Li2ZrTiPt2Ga2 (R3m) was studied in r2SCAN, where its magnetic moment equals 0.00 μB per atom.
Experimentally, Sc2O3 (Ia-3) has a formation enthalpy of -1870 kJ/mol, or -3.87 eV/atom. Sc2O3 (No. 33) was studied in r2SCAN, where its enthalpy of formation equals -3.77 eV atom⁻¹.
When SnS0.8Se0.2 (alloy, orthorhombic, Pnma) is measured, the smallest direct gap is 1.2 eV (film, UV-Vis transmission). Sn5SeS4 (Ama2) was studied in HSE06, where its theoretical E_g equals 0.88 eV.
Fe4RuSi5 (Pmma) was studied in PBEsol, where its shear modulus equals 125 GPa and its elastic modulus (E) equals 323 GPa.
ZnIn3SnP5 (No. 1) (temperature: 300) was studied in Boltzmann equation in PET-MAD, on a structure that the potential relaxed and DFT didn't, where its off-diagonal share of the lattice thermal conductivity at 300 K in an MLIP-based BTE calculation equals 0.18 %, its τ_4ph⁻¹/τ_tot⁻¹ for heat-carrying phonons at T = 300 K (machine-learned potential, Boltzmann equation) equals 17.7 %, its κ-weighted median phonon MFP (MLIP, BTE, 300 K) equals 406.8 nm, its BTE-calculated a-axis lattice thermal conductivity κ_L at T = 300 K using a machine learning potential (MLP) equals 33.59 W/m·K, its κ_lat along the b axis at 300 K from the phonon Boltzmann equation with a machine-learned potential equals 34.60 W/m·K and its lattice thermal conductivity along [001] at 300 K obtained by solving the BTE with MLIP force constants equals 33.56 W/m·K.
C7H12 (No. 2) was studied in HSE06+D3, where its magnetic moment equals 0.00 μB per atom.
AgCu2TaTe4 (No. 111) (temperature: 600, bands: hse06, carriers: electrons, doping: 19) was studied in AMSET without the carriers' screening of phonons (r2SCAN's bands fitted to HSE06's, with spin-orbit coupling), where its electron mobility at 600 K (AMSET) equals 26 cm2/V·s, its AMSET-calculated n-type mobility at 600 K along the axis with the second-highest mobility equals 29 cm2/V·s, its polar optical phonon (POP) fraction of intrinsic electron scattering at 600 K equals 80 %, its electron POP scattering rate at 600 K (undoped crystal) equals 37.7 per ps, its electron mobility at n = 10¹⁹ cm⁻³ and 600 K (AMSET) equals 17 cm2/V·s and its σ (AMSET, n_e = 10¹⁹ cm⁻³, T = 600 K) equals 28 S/cm.
Li2Cu5S5 (No. 5) (wavelength: 633, thickness: 10) was studied in PBEsol, from the optical spectrum, where its Drude plasma energy ħω_p equals 3.88 eV.
Within r2SCAN+rVV10, Zr(CN2)2 (No. 60) is found to have a B_0 of 45 GPa.
Within r2SCAN+U, V2P2O7 (No. 12) is found to have a shear modulus of 67 GPa and an elastic modulus (E) of 173 GPa.
KBa6Ag3Te14 (P63/mcm) was studied in r2SCAN+rVV10, where its shear modulus equals 20 GPa and its elastic modulus (E) equals 51 GPa.
Within HSEsol, ZnTa2O6 (R3) is found to have a high-frequency dielectric constant of 4.60, a lowest zone-center optical phonon frequency of 110 1/cm and a maximum zone-center phonon frequency with LO-TO splitting of 986 1/cm.
Within r2SCAN+rVV10, Tl2HgS4 (No. 111) is found to have an enthalpy of formation of -0.19 eV atom⁻¹.
Within isotropic Eliashberg theory in r2SCAN, PdAl2 (No. 225) (spin-orbit: if heavy) is found to have a superconducting critical temperature T_c (isotropic Migdal–Eliashberg, r2SCAN, with any spin–orbit coupling correction) of 0.4 K.
Sn3Ge (Pmn21) was studied in PBEsol, where its enthalpy of formation equals 0.07 eV atom⁻¹.
Within r2SCAN+rVV10, KTlGa2Te3 (C2/m) is found to have an enthalpy of formation of -0.61 eV atom⁻¹.
Within HSE06, GdB3O6 (No. 12) is found to have a theoretical E_g of 7.35 eV.
Y6Sc7Te14 (No. 148) (wavelength: 633, thickness: 10) was studied in r2SCAN, from the optical spectrum, where its Drude plasma energy ħω_p equals 3.30 eV.
InBi3 (No. 166) was studied in r2SCAN+rVV10, where its enthalpy of formation equals 0.04 eV atom⁻¹.
DyZnGa (No. 194) was studied in r2SCAN, where its B_0 equals 82 GPa.
Measurements on BaNb3O6 (R3m) find a volume of 13.19 Å³/atom (diffraction). BaNb3O6 (No. 189) was studied in PBEsol, where its atomic volume equals 14.7 Å3/atom.
Within r2SCAN, Al2N3H3 (No. 36) is found to have a density of 2.33 g/cm³, an energy above the convex hull of competing phases of 34 meV per atom and an atomisation energy per atom of 4.52 eV atom⁻¹.
Within r2SCAN, a (113) slab of TiWIr2Pt2Zn2 (No. 115) is found to have a workfunction of 4.56 eV.
Within PBEsol, Cs2InSnF6 (No. 225) is found to have a theoretical E_g of 0.00 eV.